{"compound": "Ga2B2AsP3", "space_group": "#6", "method": "SevenNet-l3i5 (machine-learned potential)", "remark": "without LO-TO splitting", "highest phonon wavenumber at q = 0 (without LO–TO splitting) [cm-1]": 687}
{"compound": "Ta2WAl", "space_group": "P4/mmm", "method": "PET-OMAD-S (machine-learned potential)", "remark": "without LO-TO splitting", "highest phonon wavenumber at q = 0 (without LO–TO splitting) [cm-1]": 308}
{"compound": "YCd2", "space_group": "P6/mmm", "method": "AM05", "product of resistivity and electron mean free path in the ab plane [10⁻¹⁶ Ω m²]": 14.92, "(ρλ)_c [10⁻¹⁶ Ω m²]": 7.487}
{"compound": "ZnMgSSe", "space_group": "#115", "system": "biaxially strained by +2% in the (001) plane", "method": "DFT-PBEsol", "volume [Å3/atom]": 22.8}
{"compound": "PtPdF6", "space_group": "#148", "system": "uniaxial [0001] strain of +0.5%", "method": "DFT-PBEsol", "volume [Å3/atom]": 13.4, "measured": "unstrained PtPdF6 (R-3): volume = 13.11 Å³/atom (diffraction)"}
{"compound": "AlIrMo3Nb3", "space_group": "#146", "method": "r2SCAN+SOC", "volume [Å3/atom]": 16.2}
{"compound": "CsCl-type GaRh", "method": "MACE-MPA-0 (machine-learned potential)", "volume [Å3/atom]": 14.0, "measured": "volume = 13.55 Å³/atom (diffraction)"}
{"compound": "Sr2Ge", "space_group": "#225", "system": "uniaxial [111] strain of -1%", "method": "DFT-r2SCAN", "strain energy [meV/atom]": 0.497, "uniaxial tensile stress (negative in compression) [GPa]": -0.384}